Simulation summary

formula  space group  system  method  remark  result  experiment
Ga6Ca2SiGe  Amm2  -  PET-OMat-S (machine-learned potential)  -  energy of formation -0.28 eV per atom  -
AgLa2LiO2Te2  P-4m2  -  MACE-MPA-0 (machine-learned potential)  -  energy of formation -2.18 eV per atom  -
spinel magnesium cobaltite  -  -  r2SCAN+rVV10  doubtful: it includes the strain energy of another functional's geometry  energy of formation -1.92 eV per atom  -
CdBr2  -  sheet, on the lattice of CdCl2  HSE06@PBE  -  calculated band gap 4.42 eV  -
white tin (elemental tin)  -  -  HSE  -  calculated band gap 0.00 eV  band gap = 0 eV (a metal, no gap)
ScLuCs2Se4  R-3m  -  GGA-PBEsol  -  bulk modulus 41 GPa  -
Zr6FeGaSn  P-6  -  mBEEF  -  volume 20.3 Å³ per atom  -
KMnCl3  Pm-3m  at 1 GPa  PET-OMat-S (machine-learned potential)  -  volume 25.2 Å³ per atom  -